DFT results

compound; space group; system; method; remark; result; experiment
tetragonal B2Ca2O7Si(100); #113; 10.6 Å thick film; DFT-HSE06; -; electron affinity 1.02 eV; -
tetragonal CHf4N(110); #109; 8.0 Å thick film; optB88-vdW; -; work function 3.40 eV; -
A15 GeNb3; -; substitutional Ag on the Nb site, 1 of 24 replaced; PET-MAD-S 1.6 (machine-learned potential); -; substitution energy 1.40 eV; -
Sr2PdIn2Sn4; I4/mmm; Ba substituting for Sr, 1 in 8; r²SCAN+SOC; -; substitution energy -0.24 eV; -
tetragonal B2GaV5; #140; neutral vanadium vacancy defect (14-fold site), 32-atom supercell, referenced to the pure elements; SCAN+rVV10; doubtful: it includes the strain energy of another functional's geometry; defect formation energy 3.30 eV; -
monoclinic AcCFN2; #11; substitutional Ge on the C site, 1 of 6 replaced; HSEsol; -; "calculated widest gap near the Fermi level 3.514 eV; calculated gap between filled and empty levels 3.514 eV"; -
monoclinic Ag2HgPd4Ta2; #8; -; vdW-DF; doubtful: it includes the strain energy of another functional's geometry; energy of formation -0.04 eV per atom; -
trigonal Mg3RuZn8; #156; -; DFT-HSE06; -; density of states within about 0.4 eV of the Fermi level 0.208 states/eV per atom; -
trigonal F6GaNiTl; #149; -; r²SCAN+rVV10; -; net moment 0.22 μB per atom; -
monoclinic Nb2O5; #12; substitutional Co on the Nb site, 25% Co substitution; DFT-HSE06; -; "net spin moment of the cell 2 μB; largest spin moment on one atom 1.448 μB"; -
B2 RuTi; -; substitutional Pb on the Ru site, 1 of 16 replaced; DFT-r2SCAN; -; density of states within about 0.4 eV of the Fermi level 0.376 states/eV per atom; -
tetragonal AgAuGe2La; #119; -; DFT-r2SCAN; -; "lattice constant a 4.398 Å; lattice constant c 10.79 Å; density 9.378 g/cm³; mean distance to the nearest neighbour 2.709 Å; shortest distance between two atoms 2.458 Å"; -
monoclinic P2W; #12; -; DFT-HSE06; doubtful: the average over energy may be far from the value at the Fermi level itself, and can even change the other way; density of states within about 0.4 eV of the Fermi level 0.218 states/eV per atom; -
tetragonal AcNaPb2S4(100); #139; 11.8 Å thick film; DFT-r2SCAN; -; surface energy 0.32 J/m²; -
fergusonite NbO4Y; -; -; DFT-HSE06; -; "calculated widest gap near the Fermi level 5.279 eV; calculated gap between filled and empty levels 5.279 eV"; band gap = 4.1 eV (powder, absorption edge and luminescence excitation)
V; Im-3m; (111) surface, 12.0 Å film; HSE12; doubtful: it includes the strain energy of another functional's geometry; surface energy 2.85 J/m²; V (bcc, Im-3m): mean surface energy = 2.5 J/m²